First-principles data

Within PBE+D3(BJ), Al1 As3 B1 Ga1 in P63mc is found to have a density of states within about 0.4 eV of the Fermi level of 0.374 states/eV per atom. ordered Ge0.5Si0.5O2 in P21/c was studied in PBEsol, where its lowest optical phonon at the zone centre (negative if imaginary) equals 168.3 cm⁻¹, its mean electronic relative permittivity equals 4.768 and its long-wavelength refractive index (mean over directions) equals 2.184. Within PBEsol, intermetallic LaIrIn5 in P4/mmm ((001) biaxial strain, ε = +0.8%) is found to have a strain normal to the (001) plane of -0.669 %. Within PBEsol, YGa2N3 in Cm is found to have a calculated smallest direct gap of 1.278 eV. Ti3Nb3Al2C4 (titanium niobium aluminum carbide) in P-3m1 ((10-10) biaxial strain, ε = +1.5%) was studied in SevenNet-l3i5 (machine-learned potential), where its volume equals 13.5 Å³/atom. Within GW (G0W0@PBE), hexagonal boron nitride ((0001) biaxial strain, ε = -2%) is found to have a calculated smallest direct gap of 5.361 eV. In experiments on BN (hexagonal layered, P63/mmc), the smallest direct gap is 6.36 eV (film, 300 K, photocurrent excitation spectroscopy). H1 S1 in P41212 was studied in rev-vdW-DF2, where its formation energy equals -0.12 eV/atom. stannite Cu2CdGeSe4 in I-42m was studied in PBEsol+U (remark: doubtful: the gap is so narrow that the bands may be crossed or inverted), where its calculated smallest direct gap equals 0.102 eV. Measurements on it find a band gap of 1.2 eV (tetragonal stannite, single crystal, 300 K, optical absorption).